PBEsol predicts that LaTc2Ga2B (P4/mmm) has an average volume per atom of 16.6 Å^3/atom.
PBEsol predicts that ScRhPdPb (F-43m) has an average volume per atom of 17.4 Å^3/atom.
r2SCAN predicts that Nb2Sn (I4/mmm) has an average volume per atom of 19.1 Å^3/atom.
r2SCAN+rVV10 gives Th2PoTe (P4/mmm) an average volume per atom of 29.4 Å^3/atom.
r2SCAN predicts that Na5Ir2(HF2)F10 (C2) has an average volume per atom of 13.0 Å^3/atom.
optB86b-vdW gives GeIBr (Pmmn) an average volume per atom of 33.1 Å^3/atom.
r2SCAN gives CaCo2B2 (I4/mmm) an average volume per atom of 12.4 Å^3/atom.
HSE06 predicts that strontium stannate (Imma) has an average volume per atom of 13.2 Å^3/atom. When SrSnO3 (Pnma) is measured, the volume is 13.07 Å³/atom (diffraction).
r2SCAN+U predicts that Li2MnWO6 (R3) has an average volume per atom of 9.4 Å^3/atom.
r2SCAN gives CaPt2Zn3 (P6/mmm) an average volume per atom of 17.4 Å^3/atom.
r2SCAN predicts that Th4PdAg (I422) has an average volume per atom of 27.3 Å^3/atom.
r2SCAN predicts that NaMg2In4 (P4/mmm) has an average volume per atom of 26.9 Å^3/atom.
r2SCAN predicts that LuAl3O6 (R3) has an average volume per atom of 9.5 Å^3/atom.
r2SCAN gives RaPd3Ga2 (P6/mmm) an average volume per atom of 19.8 Å^3/atom.
r2SCAN gives SrCaHg2 (Fm-3m) an average volume per atom of 28.9 Å^3/atom.
r2SCAN+rVV10 predicts that arsenic trisulfide (C2) has an average volume per atom of 24.1 Å^3/atom. When As2S3 (P21/c) is measured, the volume is 23.14 Å³/atom (diffraction).